Computed values

Compound  Symmetry  System  Functional  Remark  Result  observed
Cs2PbO2  P-1  point defect K_Cs (site 3 of 4), 1 in 16  HSE06  -  calculated largest eigenvalue gap in the neighborhood of the Fermi level 2.689 eV; calculated ε(lowest unoccupied) − ε(highest occupied) 2.689 eV  -
In6GaP4As3  Cm  point defect S_As (next to 4 In), 1 in 9  HSE06  -  calculated largest eigenvalue gap in the neighborhood of the Fermi level 0.376 eV; calculated ε(lowest unoccupied) − ε(highest occupied) 0.000 eV  -
SiO2  Cc  point defect Br_O (site 2 of 4), 1 in 24  revPBE0  -  calculated largest eigenvalue gap in the neighborhood of the Fermi level 3.649 eV; calculated ε(lowest unoccupied) − ε(highest occupied) 3.266 eV; net magnetic moment of the simulation cell (spin only) 1 Bohr magnetons; maximum spin magnetic moment on a single atom 0.284 Bohr magnetons  undoped SiO2 (amorphous, fused silica): band gap 9.0 eV (298 K)
Ca6TiO8  Fm-3m  -  r2SCAN  -  calculated largest eigenvalue gap in the neighborhood of the Fermi level 3.974 eV; calculated ε(lowest unoccupied) − ε(highest occupied) 3.974 eV  -
scheelite-type LuVO4  -  point defect Dy_Lu, 1 in 4  PBEsol+SOC  -  calculated largest eigenvalue gap in the neighborhood of the Fermi level 1.349 eV  undoped LuVO4 (I41/amd): band gap 3.87 eV (luminescence excitation spectra)
ZrS2  C2/m  neutral point defect S_Zr (site 2 of 2), 36-atom cell  DD-PBE0  -  calculated largest eigenvalue gap in the neighborhood of the Fermi level 1.714 eV; calculated ε(lowest unoccupied) − ε(highest occupied) 1.714 eV  undoped ZrS2 (P-3m1): band gap 1.82 eV
HfSiC2  P63mc  -  r2SCAN  -  calculated largest eigenvalue gap in the neighborhood of the Fermi level 1.273 eV; calculated ε(lowest unoccupied) − ε(highest occupied) 1.273 eV  -
lithium niobate-type MgTiO3  -  point defect Ir_Ti, 7.14% Ir  PBEsol0  -  calculated largest eigenvalue gap in the neighborhood of the Fermi level 2.484 eV; calculated ε(lowest unoccupied) − ε(highest occupied) 2.484 eV; net magnetic moment of the simulation cell (spin only) 1 Bohr magnetons; maximum spin magnetic moment on a single atom 0.699 Bohr magnetons  undoped MgTiO3 (geikielite, R-3): band gap 3.7 eV
ordered WS0.5Se1.5  Pmm2  -  M05-2X  -  calculated largest eigenvalue gap in the neighborhood of the Fermi level 3.430 eV; calculated ε(lowest unoccupied) − ε(highest occupied) 3.430 eV  -
Mg3ZnSn2O8  Imm2  neutral point defect Mg_i, 28-atom cell  r2SCAN+D3(BJ)-ATM  -  calculated largest eigenvalue gap in the neighborhood of the Fermi level 0.984 eV; calculated ε(lowest unoccupied) − ε(highest occupied) 0.984 eV  -
Zn7S6Se  R3m  neutral point defect V_S (site 3 of 6), 42-atom cell  r2SCAN  -  calculated largest eigenvalue gap in the neighborhood of the Fermi level 1.907 eV; calculated ε(lowest unoccupied) − ε(highest occupied) 1.907 eV  -
Ba2P7I  P21/m  -  HSE06  -  calculated largest eigenvalue gap in the neighborhood of the Fermi level 2.505 eV; calculated ε(lowest unoccupied) − ε(highest occupied) 2.505 eV  -
Mg2HgZn5S8  P3m1  point defect P_S (site 3 of 8), 1 in 24  PBEsol+D3  -  calculated largest eigenvalue gap in the neighborhood of the Fermi level 1.150 eV; calculated ε(lowest unoccupied) − ε(highest occupied) 0.000 eV  -
bixbyite Gd2O3  -  -  DD-PBE0  -  calculated largest eigenvalue gap in the neighborhood of the Fermi level 5.535 eV; calculated ε(lowest unoccupied) − ε(highest occupied) 5.535 eV; maximum spin magnetic moment on a single atom 6.838 Bohr magnetons  band gap 5.4 eV (at an unstated temperature)
Ga4AlAsSb4  Imm2  neutral point defect As_Ga (site 3 of 4), 50-atom cell  HSE06  -  calculated largest eigenvalue gap in the neighborhood of the Fermi level 0.391 eV; calculated ε(lowest unoccupied) − ε(highest occupied) 0.391 eV  -
PtS  P42/m  -  HSE06  -  calculated largest eigenvalue gap in the neighborhood of the Fermi level 1.275 eV; calculated ε(lowest unoccupied) − ε(highest occupied) 1.275 eV  PtS (tetragonal, B17, P42/mmc): optical gap 0.8 eV (polycrystal)
In4Al2PAs5  P3m1  -  HSE06  -  calculated largest eigenvalue gap in the neighborhood of the Fermi level 1.127 eV; calculated ε(lowest unoccupied) − ε(highest occupied) 1.127 eV  -
chalcopyrite CdSiAs2  I-42d  Tl substituting for Cd, 12.5% Tl  HSE06  -  calculated largest eigenvalue gap in the neighborhood of the Fermi level 0.690 eV; calculated ε(lowest unoccupied) − ε(highest occupied) 0.000 eV  undoped CdSiAs2 (chalcopyrite, I-42d): band gap 1.51 eV
Zr2Pt2GaSb  Fdd2  -  B3PW91  -  calculated largest eigenvalue gap in the neighborhood of the Fermi level 1.848 eV; calculated ε(lowest unoccupied) − ε(highest occupied) 1.848 eV  -
GaAl3Sb4  I-42m  neutral Al vacancy (site 2 of 2), 32-atom cell  HSE06  -  calculated largest eigenvalue gap in the neighborhood of the Fermi level 0.934 eV; calculated ε(lowest unoccupied) − ε(highest occupied) 0.000 eV  -
Ta4Pt5Ge5  P1  point defect Bi_Ge (9-fold site), 1 in 10  HSE06  -  calculated largest eigenvalue gap in the neighborhood of the Fermi level 1.571 eV; calculated ε(lowest unoccupied) − ε(highest occupied) 0.000 eV  -
perovskite CsCaH3  -  neutral point defect V_H, 40-atom cell  HSE06@PBE  -  calculated largest eigenvalue gap in the neighborhood of the Fermi level 2.965 eV; calculated ε(lowest unoccupied) − ε(highest occupied) 1.183 eV; net magnetic moment of the simulation cell (spin only) 1 Bohr magnetons; maximum spin magnetic moment on a single atom 0.029 Bohr magnetons  -
MgLaNO  Pmc21  neutral point defect V_O, 32-atom cell  LAK  -  calculated largest eigenvalue gap in the neighborhood of the Fermi level 1.033 eV; calculated ε(lowest unoccupied) − ε(highest occupied) 1.033 eV  -
ordered In0.5Al0.5N  Cm  -  GW (G0W0 from r2SCAN)  -  calculated largest eigenvalue gap in the neighborhood of the Fermi level 2.423 eV; calculated ε(lowest unoccupied) − ε(highest occupied) 2.423 eV  In0.5Al0.5N (alloy, wurtzite, P63mc): optical gap 2.56 eV (film, sputtered on sapphire, degenerate n-type 10^20-10^21 cm-3, Burstein-Moss shifted)
ZrP2S6  P42/m  -  PBE0  -  calculated largest eigenvalue gap in the neighborhood of the Fermi level 3.297 eV; calculated ε(lowest unoccupied) − ε(highest occupied) 3.297 eV  -
CuC2NH2Br  -  point defect Te_Br in a sheet, 16.7% Te  HISS  doubtful  calculated largest eigenvalue gap in the neighborhood of the Fermi level 1.204 eV  -
Sn4PtS9Se  P3m1  neutral point defect Sn_S (site 5 of 9), 45-atom cell  HISS  -  calculated largest eigenvalue gap in the neighborhood of the Fermi level 0.520 eV; calculated ε(lowest unoccupied) − ε(highest occupied) 0.520 eV  -
Sc2Se3  C2/c  point defect Ti_Sc (site 1 of 2), 1 in 12  HSE06  doubtful  calculated largest eigenvalue gap in the neighborhood of the Fermi level 1.394 eV  undoped Sc2Se3 (Fddd): band gap 2.13 eV
PtBr2I2  P-1  neutral I vacancy (site 1 of 2), 30-atom cell  HSE06+D3(BJ)  doubtful  calculated largest eigenvalue gap in the neighborhood of the Fermi level 0.617 eV; calculated ε(lowest unoccupied) − ε(highest occupied) 0.617 eV  -
YInGeS4  P21  neutral point defect Y_In, 28-atom cell  DD-RSH-CAM  -  calculated largest eigenvalue gap in the neighborhood of the Fermi level 2.027 eV; calculated ε(lowest unoccupied) − ε(highest occupied) 2.027 eV  -
RuAsSe  P21  point defect Bi_As (site 1 of 2), 1 in 12  HSE06  -  calculated largest eigenvalue gap in the neighborhood of the Fermi level 1.578 eV; calculated ε(lowest unoccupied) − ε(highest occupied) 1.578 eV  -
ScIn2Al2N5  Cm  neutral point defect Sc_Al (site 2 of 2), 30-atom cell  HSE06  -  calculated largest eigenvalue gap in the neighborhood of the Fermi level 3.115 eV; calculated ε(lowest unoccupied) − ε(highest occupied) 3.115 eV  -